CoF6Hf (Fm-3m), point defect Fe_Co, substitution level 1/4 / r²SCAN+rVV10 (remark: doubtful: the run may have ended in a false, metastable or unconverged electronic or spin state) / substitution energy: -1.01 eV
Ga2I6Sn (R3) / DFT-LDA (remark: doubtful: it includes the strain energy of another functional's geometry) / E_f: -0.78 eV atom⁻¹
AuCsSeTe2 (C2/c), (010) face, 13.2 Å thin film / DFT (PBEsol) / ionisation energy: 4.05 eV
PtSe3TeTi (P3m1), neutral point defect Se_Te, 24-atom supercell, referenced to the pure elements / MACE-MPA-0 (machine-learned potential) (remark: doubtful: it includes the strain energy of another functional's geometry) / formation energy: -0.22 eV
AgAu3 (I4/mmm) / DFT (PBEsol) / atomic volume: 16.9 Å³ per atom
Mg2Pt9Ga (P4/mmm) / r²SCAN-L / density of electronic states g(E) within roughly 0.4 eV on either side of the Fermi level: 0.737 states/eV per atom
AgCdCuGeSe4 (I-4), point defect Ga_Cd, substitution level 1/4 / DFT (r2SCAN) / substitution energy: 0.71 eV
Co4CuFePd3Pt3 (Pm) / DFT (PBEsol) / net spin moment: 1.05 μB/atom
La3NTe3 (C2/m), point defect O_N, substitution level 1/4 / DFT (r2SCAN) / a: 8.846 Å / unit-cell parameter b: 13.06 Å / lattice parameter c: 7.902 Å / average nearest-neighbor distance at the 4-coordinate dopant site: 2.419 Å / change in cell volume per atom: -0.705 %
AlNiSc (P-62m), (10-10) face, 17.7 Å thin film / DFT-LDA / density of electronic states g(E) within roughly 0.2 eV on either side of the Fermi level: 0.855 states/eV per atom
Cr2GaO8Rb (C2/m), point defect Nb_Cr, substitution level 1/6 / hybrid DFT (HSE06) / calculated max. energy gap near EF: 2.023 eV / calculated energy gap between occupied and unoccupied states: 1.957 eV / total magnetization of the cell: 1 Bohr magnetons / largest atomic spin magnetic moment: 0.811 Bohr magnetons
Al3Ga2P2Sb3 (Cm) / optPBE-vdW / calculated bandgap energy: 0.37 eV
FS2SnSr (P4/nmm), (100) face, 3.9 Å thin film / DFT (PBEsol) / WF: 4.90 eV
Pd5Pt3 (R-3m), neutral point defect Pt_Pd (site 1 of 3), 32-atom simulation cell, Pt-rich chemical potentials / DFT (r2SCAN) / formation energy: -0.06 eV
Ba2O6SnZr (Fm-3m), point defect Bi_Sn, substitution level 1/4 / hybrid DFT (HSE06) (remark: doubtful: the run may have ended in a false, metastable or unconverged electronic or spin state) / calculated max. energy gap near EF: 2.101 eV / total magnetization of the cell: 0.000 Bohr magnetons / largest atomic spin magnetic moment: 0.000 Bohr magnetons; vs observed: undoped BaZr0.5Sn0.5O3 (alloy, Pm-3m): band gap 4.2 eV (UV-vis diffuse reflectance at room temperature)
BeMgP4Sn2 (I-4) / DFT (r2SCAN) / a: 5.613 Å / lattice parameter c: 11.32 Å
S5SeZn6 (C222), neutral point defect Vac_S (site 2 of 3), periodic cell with 24 atoms / M06-2X / calculated max. energy gap near EF: 4.437 eV / calculated energy gap between occupied and unoccupied states: 4.437 eV
AlCuGa (P4/nmm), (101) face, 9.9 Å thin film / DFT (PBEsol) / WF: 4.26 eV
Ni6In2N (P4/mmm), neutral Ni vacancy (12-fold site), 36-atom cell / DFT (r2SCAN) / mean radial displacement of the defect's first coordination shell (positive outward): -0.002 Å / displacement d_max of the most displaced host atom: 0.169 Å
La5B2N4O2 (P-1), neutral B vacancy, 26-atom cell, from the pure elements / DFT (PBEsol) (remark: doubtful: it relaxed to a cell whose proportions differ from the given one's by over 8%) / formation energy: 3.38 eV
Cu2FePd4Pt2 (Imm2) / OFR2 / net spin moment: 0.50 μB/atom
Mo13W2 (P-1), (110) face, 8.4 Å thin film / DFT (r2SCAN) (remark: doubtful: a label or description may not fit the structure that was computed) / surface energy per unit area: 3.47 J m-2
AgZn4 (C2/m), (001) surface, 16.5 Å film / r²SCAN+SOC (remark: doubtful: it includes the strain energy of another functional's geometry) / surface energy per unit area: 0.92 J m-2
Hf6Ga2N (Fm-3m) / rMS-RPBEl / density of electronic states g(E) within roughly 0.4 eV on either side of the Fermi level: 0.739 states/eV per atom